3R-WS2 in R3m, -1% biaxial strain in the (10-10) plane / SevenNet-l3i5+D3(BJ) (machine-learned potential) / volume: 17 Å3/atom [lab value: unstrained WS2 (R3m): volume 17.74 Å³/atom (diffraction)]
rock-salt ZrN in Fm-3m / AM05 / volume: 12 Å3/atom [lab value: volume 11.99 Å³/atom (diffraction)]
α-NaFeO2-type InLiSe2 in R-3m / PET-OMAD-S (machine-learned potential) / volume: 21 Å3/atom
TaAuLiCl6 in R3 / DFT (LDA) / volume: 21 Å3/atom
SrLi2 in Fd-3m / DFT-r2SCAN / volume: 33 Å3/atom
WZr2SiO8 in R3m, +2.25% uniaxial strain along [0001] / DFT-PBEsol / volume: 26 Å3/atom
MnSnBO4 in Pnma / PBE+U / volume: 13 Å3/atom
Si2C3 in R3m, at 12 GPa / DFT-r2SCAN / volume: 9 Å3/atom
wurtzite CdSe in P63mc, +2% uniaxial strain along [0001] / DFT-PBE / volume: 30 Å3/atom [lab value: unstrained CdSe (P63mc): volume 28.05 Å³/atom (diffraction)]
MoSi in P213 / PET-MAD-S 1.6 (machine-learned potential) / volume: 14 Å3/atom
V3Mn3YGe6 in P6mm / DFT-r2SCAN (remark: doubtful) / volume: 15 Å3/atom
ordered Mg0.5Zn0.5Te in P3m1 / SevenNet-l3i5 (machine-learned potential) / volume: 32 Å3/atom